Experimentally, YC2 (I4/mmm) has a volume of 13.95 Å³/atom (diffraction). With GGA-PBEsol, we obtain for tetragonal yttrium dicarbide (I4/mmm, No. 139) an atomic volume of 13.5 Å^3/atom. With r2SCAN+rVV10, we obtain for TaNb2W2 (I4/mmm) an atomic volume of 16.9 Å^3/atom.